Calculated properties

Within HSEsol, Ba16CuAl6TaSb8S40 (P1) is found to have a computed band gap of 1.87 eV. Within HSE06, pyrochlore-type Pm2Zr2O7 (remark: 4f levels left out) is found to have a computed smallest direct gap of 5.01 eV. Within r2SCAN, ScNbO4 (Cmcm) is found to have an enthalpy of formation of -3.22 eV per atom. Within r2SCAN, a (0001) slab of 211 MAX phase Ta2AlC (remark: on the Al side of (0001), next to Al) is found to have a r2SCAN energy of H2O fragments coadsorbed on neighboring sites of -1.90 eV. Sr3PtTi2O9 (P-3c1) was studied in r2SCAN, where its mass density equals 6.42 g/cm3, its energy above the convex hull of competing phases equals -3 meV/atom and its cohesive energy of the solid equals 5.94 eV per atom. Within r2SCAN, BaY5Sb2Te4 (P4/mmm) is found to have a mass density of 5.85 g/cm3, an energy above the convex hull of competing phases of 90 meV/atom, a cohesive energy of the solid of 4.60 eV per atom and a density of states at the Fermi level of 0.39 per eV per atom. KCoGa4 (Pmma) was studied in r2SCAN+rVV10, where its magnetic moment equals 0.00 μB/atom. Within r2SCAN, Gd2Si2O7 (P41212) is found to have a modulus of elasticity in shear of 63 GPa and a Young modulus of 165 GPa. CuInGaO4 (P2/m) was studied in HSE06, where its highest magnetic moment on any atom equals 0.76 μB, its saturation magnetisation μ_0M_s equals 0.00 T and its energy by which FM order is favored over the best competing order equals -1 meV per magnetic atom. Within r2SCAN, ScWN3 (C2/c) is found to have an average volume per atom of 14.0 A^3/atom. Within r2SCAN, scheelite-type ScVO4 is found to have a magnetic moment of 0.00 μB/atom. AgSbO3 (Pnn2) was studied in HSE06, where its computed smallest direct gap equals 2.27 eV. When AgSbO3 (Fd-3m) is measured, the band gap is 2.3 eV (powder, spectroscopic ellipsometry). Within r2SCAN, TiSi2 (I41/amd) is found to have a bulk modulus of 135 GPa. Experiment gives TiSi2 (Fddd) a bulk modulus of 148.9 GPa (single crystal, Hill average of Nakamura's measured elastic constants). Within r2SCAN, EuZn7Ni8(CN)32 (C2) is found to have an enthalpy of formation of 0.14 eV per atom. Within r2SCAN+rVV10, Hg17Te2 (P-3m1) is found to have an enthalpy of formation of 0.02 eV per atom. CuZnAl (F-43m) was studied in r2SCAN, where its enthalpy of formation equals -0.05 eV per atom. A (01-11) slab of LiFeIr3Al (P3m1) was studied in r2SCAN, where its surface energy per unit area equals 2.58 J m⁻². Within r2SCAN+rVV10, zinc-blende AlP (F-43m) is found to have an enthalpy of formation of -0.73 eV per atom. When it is measured, the formation enthalpy is -166.5 kJ/mol, or -0.8628 eV/atom (single crystal, 298 K). ZnSnP2 (R-3m) was studied in r2SCAN+rVV10, where its mass density equals 4.58 g/cm3, its energy above the convex hull of competing phases equals 88 meV/atom, its cohesive energy of the solid equals 3.24 eV per atom and its density of states at the Fermi level equals 0.10 per eV per atom. In the lab, ZnSnP2 (chalcopyrite, I-42d) shows a density of 4.52 g/cm³ (298 K, X-ray). Within HSE06+D3, AgBe2GaTe4 (I-4) is found to have a magnetic moment of 0.00 μB/atom. A (211) slab of pyrochlore Ca2Ta2O7 (against: GaAs) was studied in r2SCAN (remark: a learned potential puts a cut that couldn't be used 0.17 J/m² lower), where its semilocal IP equals 5.09 eV and its semilocal EA equals 2.32 eV. Ta (Cmmm) was studied in r2SCAN, where its computed band gap equals 0.00 eV. Experimentally, Ta (Im-3m) has a band gap of 0 eV (a metal, no gap). A (010) slab of LiCa2AlSi2 (Pmc21) was studied in r2SCAN, where its surface energy per unit area equals 0.84 J m⁻². Within r2SCAN, GaZr4Sn3Te2Se2 (P-42m) is found to have a mass density of 7.38 g/cm3, an energy above the convex hull of competing phases of 29 meV/atom, a cohesive energy of the solid of 4.64 eV per atom and a density of states at the Fermi level of 0.22 per eV per atom.